Simulation summary

formula  symmetry  case  method  net spin moment [μ_B/atom]  experiment
K$_3$CeP$_2$S$_8$  P2$_1$/c  -  DFT (PBEsol)  0.07  -
Co-Pt-Rh compound Co$_4$PtRh$_3$  R3m  cell parameters taken from Co$_4$PtMn$_3$  DFT (r2SCAN)  1.33  -
cubic perovskite strontium ferrate(IV)  Pm$\bar{3}$m  -  DFT (r2SCAN)  0.78  saturation moment per atom = 0.7 μB (in a saturating field, 4 K, pulsed-field magnetization along [111])
Ce$_2$CN$_2$O$_2$  P$\bar{3}$m1  cell parameters taken from Sm$_2$CN$_2$O$_2$  hybrid DFT (HSE06)  0.29  -